Mg6CoNi2 (space group P2), +2% isotropic strain within the (001) plane / LDA / magnetic moment per atom: 0.02 μB per atom
Fe2RhNi (space group P4/mmm), +1.5% uniaxial strain along [001] / PBE / magnetic moment per atom: 1.89 μB per atom
VZrS2Se2 (space group P-3m1), -1.5% isotropic strain within the (0001) plane / PBE / magnetic moment per atom: 0.18 μB per atom
Ru2Co2PtAl5 (space group P4mm) / PBE / magnetic moment per atom: 0.03 μB per atom
Fe2CoNi (space group P4/mmm), -0.5% axial strain in the [001] direction / PBE / magnetic moment per atom: 1.91 μB per atom
RuAg (space group Cmmm), at p = 9 GPa / PBE / magnetic moment per atom: 0.39 μB per atom
Pt3Fe (space group P4/mmm), -0.8% axial strain in the [100] direction / LDA / magnetic moment per atom: 0.00 μB per atom; vs experiment: unstrained Pt3Fe (disordered fcc, Fm-3m): saturation moment per atom = 1 μB (disordered by cold working, low temperature)
MnFePtCo5 (space group Pmmm), +2% uniaxial strain along [010] / PBE / magnetic moment per atom: 1.77 μB per atom
Fe2PdNiB2 (space group Cm), +6.75% [100]/[010] shear strain / PBEsol / magnetic moment per atom: 0.71 μB per atom
Mn3Co3Ga2 (space group R-3m) / PBE (remark: doubtful) / magnetic moment per atom: 0.31 μB per atom
CoCrCl6, two-dimensional crystal, uniaxial Δa/a_0 = +4%, with a the shortest lattice vector / PBEsol / magnetic moment per atom: 0.38 μB per atom
Pb2RuSnO6 (space group P4/mmm) / PBEsol / magnetic moment per atom: 0.13 μB per atom
WCoAs (space group P4/nmm), at the lattice parameters of MnCoAs / LDA / magnetic moment per atom: 0.05 μB per atom
Na2NiAlF7 (space group Imma) / r2SCAN / magnetic moment per atom: 0.18 μB per atom; vs experiment: saturation moment per atom = 0.0136 μB (spontaneous moment, extrapolated to 0 K, magnetisation)
filled skutterudite EuOs4Sb12, +3% axial strain in the [111] direction / r2SCAN / magnetic moment per atom: 0.34 μB per atom; vs experiment: unstrained EuOs4Sb12 (filled skutterudite, Im-3): saturation moment per atom = 0.353 μB (single crystal, printed per Eu)
VAsBr (space group P3m1), +2% axial strain in the [1-100] direction / LDA / magnetic moment per atom: 0.14 μB per atom
TiVO4 (space group Pc), +1.5% axial strain in the [001] direction / LDA+U / magnetic moment per atom: 0.17 μB per atom
Ag2CdFeF7 (space group Imma) / PBE+U / magnetic moment per atom: 0.00 μB per atom
B20 manganese silicide / PBEsol / magnetic moment per atom: 0.45 μB per atom; vs experiment: saturation moment per atom = 0.2 μB (magnetization measurement)
NbMoCo6 (space group P-6m2), -2.25% axial strain in the [0001] direction / r2SCAN (remark: doubtful) / magnetic moment per atom: 0.36 μB per atom
Ca5V3O12 (space group P-1) / r2SCAN / magnetic moment per atom: 0.05 μB per atom
L12 Pd3Fe (space group Pm-3m), +2.4% biaxial strain in the (001) plane, other dimensions held / WC / magnetic moment per atom: 1.08 μB per atom; vs experiment: unstrained Pd3Fe (Pm-3m): net moment = 1.1 μB/atom (reduced to 0 K, by magnetic induction measurements)
Na2Li6CrO6 (space group P6_3cm) / PBE+U / magnetic moment per atom: 0.13 μB per atom
CsKCoF5 (space group Cmcm) / r2SCAN / magnetic moment per atom: 0.00 μB per atom
Ti2MoFe (space group P2/m), -1% uniaxial strain along [001] / PBE / magnetic moment per atom: 0.09 μB per atom
W3VS5Se3 (space group P3m1), +2% isotropic strain within the (0001) plane / rev-vdW-DF2 / magnetic moment per atom: 0.06 μB per atom
CaTiFe4 (space group F-43m), on the lattice of CaZrFe4 / PBEsol (remark: doubtful) / magnetic moment per atom: 0.93 μB per atom
CuFeCl4 (space group Cmmm) / PBEsol / magnetic moment per atom: 0.74 μB per atom
Fe2Pd (space group P-6m2) / r2SCAN / magnetic moment per atom: 2.11 μB per atom
MgCoO2 (space group R-3m) / LDA+U / magnetic moment per atom: 0.75 μB per atom
Fe3Ni3B2 (space group P21) / PBE / magnetic moment per atom: 0.87 μB per atom
AuCrO2 (space group C2/m) / LDA / magnetic moment per atom: 0.00 μB per atom